First-principles data

Formula	Symmetry	Method	Cell volume per atom [A^3/atom]	observed
Lu(OH)3	Cc	r2SCAN+D4	9.3	-
hexagonal AuLuO2	P63/mmc	r2SCAN+rVV10	15.4	-
tetragonal NbCrSr2O6	I4/m	r2SCAN	12.2	-
Tm3ScO6	R3	r2SCAN	13.2	-
orthorhombic PdEuGe	Pnma	r2SCAN	20.8	PdEuGe (P21/c): volume = 22.18 Å³/atom (diffraction)
orthorhombic Ni5Nb3Sb5	Imm2	PBE	20.1	-
PbTa2O6	Cmm2	r2SCAN	13.9	-
rhombohedral U2ThCO4	R-3m	r2SCAN	14.8	-
orthorhombic Ca2LiKF6	Pmc21	r2SCAN	16.7	-
ScCuSb	P63mc	PBE	19.2	-
tetragonal Th2Ge	I4/mcm	r2SCAN	28.0	-
tetragonal CdCu2BaF8	I422	r2SCAN	14.1	-
TiVNi2Ga2	P63/mmc	r2SCAN	13.3	-
C15 Fe2Zr	-	r2SCAN	14.9	volume = 14.83 Å³/atom (diffraction)
tetragonal manganese(II) orthosilicate (Mn2SiO4)	I-42d	r2SCAN+U	12.3	Mn2SiO4 (Pnma): volume = 11.62 Å³/atom (diffraction)
Li6Cu3Ga	P-6m2	PBE	15.7	-